Computed values

Within r²SCAN+D4, tephroite (Mn2SiO4) is found to have a formation energy of -2.47 eV per atom. As measured, it has a formation enthalpy of -413.5 kcal/mol (tephroite, 298 K). Within PBE+D3, NbBr5 in P-1 is found to have a lattice constant a of 6.505 Å, a lattice constant b of 7.086 Å, a lattice constant c of 9.631 Å, a cell angle α of 108.94 degrees, a cell angle β of 90.92 degrees and a cell angle γ of 116.08 degrees. Within vdW-DF-cx, perovskite SmScO3 is found to have a formation energy of -3.67 eV per atom. Within vdW-DF2, B1 SrS is found to have a lattice constant a of 6.144 Å. When SrS (Fm-3m) is measured, a = 6.02 Å (cubic). Within r2SCAN, MoSi2-type Hf2Cu in No. 139 is found to have a volume of 18.5 Å³ per atom. Experiment gives it a volume of 18.64 Å³/atom (diffraction). Be in No. 194 was studied in revPBE, where its lattice constant a equals 2.279 Å and its lattice constant c equals 3.593 Å. Experiment gives it a = 2.286, c = 3.589 Å (hcp, single crystal, 300 K, single-crystal energy-dispersive XRD). Within PBE+D3, CuFeS2 in I-42d (remark: D3 may have made this false) is found to have a lattice constant a of 5.183 Å and a lattice constant c of 10.201 Å. In the lab, it shows a = 5.29 Å (chalcopyrite, 298 K). γ-CuBr in No. 216 was studied in HSE06, where its calculated least direct gap equals 2.16 eV. Experimentally, it has a band gap of 2.94 eV (cubic, 293 K). NiCr2O4 in No. 227 was studied in r²SCAN0, where its volume equals 10.2 Å³ per atom. Experimentally, it has a volume of 10.24 Å³/atom (302 K, diffraction). perovskite KTaO3 (structure from r2SCAN relaxation) was studied in r²SCAN with independent particles and r²SCAN's gap, at 589 nm, where its refractive index equals 2.33 and its birefringence equals 0.000. Experiment gives KTaO3 (Pm-3m) a refractive index of 2.24 (cubic perovskite, single crystal, paraelectric phase). Within revPBE, BiTeI in No. 156 (remark: it relaxed far from the starting structure; the highest of several in any direction) is found to have a LO phonon at Γ of 143 cm⁻¹. alamosite (PbSiO3) was studied in r²SCANh, where its calculated band gap equals 4.17 eV. Bi2Ga4O9 in No. 55 was studied in HSEsol, where its formation energy equals -1.78 eV per atom. Within r²SCAN0, zinc-blende InAs is found to have a formation energy of -0.47 eV per atom. When it is measured, the formation enthalpy is -57.7 kJ/mol (ZnS type, 298 K). Within BEEF-vdW, beta-Nb3Br8 is found to have a formation energy of -0.92 eV per atom. Mg3Al2Si3O12 in Ia-3d was studied in revPBE, where its volume equals 9.9 Å³ per atom. When it is measured, the volume is 9.39 Å³/atom (293 K, diffraction). Within LAK, Mg2Cu in No. 70 is found to have a volume of 18.1 Å³ per atom. Measurements on it find a volume of 18.22 Å³/atom (diffraction). TlInP2Se6 in P-1 was studied in r2SCAN, where its volume equals 28.2 Å³ per atom. As measured, it has a volume of 26.06 Å³/atom (175 K, diffraction). chalcopyrite CuAlSe2 (structure from r2SCAN relaxation) was studied in DD-RSH-CAM with spin-orbit coupling, where its calculated band gap equals 2.97 eV. When it is measured, the band gap is 2.67 eV (chalcopyrite). Within LAK, cubic perovskite CsCaCl3 in No. 221 is found to have a calculated band gap of 6.21 eV. Within r2SCAN, chalcostibite CuSbS2 in No. 62 is found to have a volume of 21.0 Å³ per atom. In the lab, CuSbS2 (Pnma) shows a volume of 20.69 Å³/atom (diffraction). Within HSEsol, cubic BaTiO3 in Pm-3m is found to have a bulk modulus of 199 GPa. When it is measured, the bulk modulus is 200 GPa (cubic perovskite). YFe3 in No. 166 was studied in MS2, where its spin moment of Y equals 0.26 μB and its spin moment of Fe equals 2.47 μB. In experiments on it, the ordered moment is 1.77 μB (polycrystal, for Fe, 2 K, mean over Fe sites). W5Si3-type Cr5Si3 was studied in PBE, where its formation energy equals -0.30 eV per atom. Experiment gives it a formation enthalpy of -279.6 kJ/mol (298.15 K).